We ran HSE06@PBE on spinel Al2CdO4 (-0.8% uniaxial strain along [001]) and found that its theoretical smallest direct gap is 4.408 eV.
In the lab, Cu3VO4 (I-42m) shows an optical gap of 1.17 eV (roughly, at an unstated temperature, by diffuse reflectance, on a powder). We ran r²SCAN on Cu3VO4 (I-42m) and found that its theoretical smallest direct gap is 0.555 eV.
We ran r2SCAN+rVV10 on orthorhombic barium titanium lead oxide (Ba2TiPbO6) (Amm2, No. 38) (-4.5% uniaxial strain along [100], other dimensions held) and found that its theoretical smallest direct gap is 2.441 eV.
We ran HSE06@PBE on monoclinic AlGa3P3As (Cm, No. 8) (-1.5% biaxial strain in the (001) plane) and found that its theoretical smallest direct gap is 2.080 eV.
We ran HSE06@PBE on tetragonal strontium hafnium zirconium oxide (Sr2HfZrO6) (P4/mmm, No. 123) and found that its theoretical smallest direct gap is 5.693 eV.
When monoclinic HfSSe (C2/m, No. 12) is calculated with r2SCAN+rVV10, the theoretical smallest direct gap is 0.932 eV.
In experiments on unstrained InGaO3 (β-Ga2O3 type, C2/m), the band gap is 3.3 eV (approximate). When rhombohedral indium gallium oxide (InGaO3) (R3c, No. 161) (+1.6% uniaxial strain along [11-20]) is calculated with HSE06@PBE, the theoretical smallest direct gap is 3.307 eV.
When tetragonal indium aluminum oxide (InAlO3) (I4/mcm, No. 140) is calculated with WC, the theoretical smallest direct gap is 0.704 eV.
We ran PBE0@PBE on cubic SnMg4SiO8 (F-43m, No. 216) (+1.5% biaxial strain in the (001) plane) and found that its theoretical smallest direct gap is 5.359 eV.
Measurements on GaP (wurtzite, P63mc) find a band gap of 2.13 eV (nanostructure, 4 K). When wurtzite GaP is calculated with PBE0@PBE, the theoretical smallest direct gap is 2.699 eV.
When cubic CeOSe (F-43m, No. 216) is calculated with r2SCAN+D3(BJ), the theoretical smallest direct gap is 1.214 eV.
When BaSc2TiO6 (Imm2) is calculated with r²SCAN, the theoretical smallest direct gap is 3.367 eV.
Experiment gives unstrained AlAs (phase not stated) a smallest direct gap of 3.05 eV (4 K). When wurtzite AlAs (P63mc) (+2.4% biaxial strain in the (10-10) plane) is calculated with WC, the theoretical smallest direct gap is 1.382 eV.
As measured, SnO2 (P42/mnm) has a band gap of 3.5 eV (n-type electrode). We ran HSE06 on rutile SnO2 (P42/mnm, No. 136) (+0.8% uniaxial strain along [001]) and found that its theoretical smallest direct gap is 2.775 eV.
When monoclinic SiGe (Cm, No. 8) is calculated with r²SCAN, the theoretical smallest direct gap is 0.526 eV.
We ran LDA on orthorhombic ScHO2 (Cmc21, No. 36) (at 2 GPa) and found that its theoretical smallest direct gap is 4.410 eV.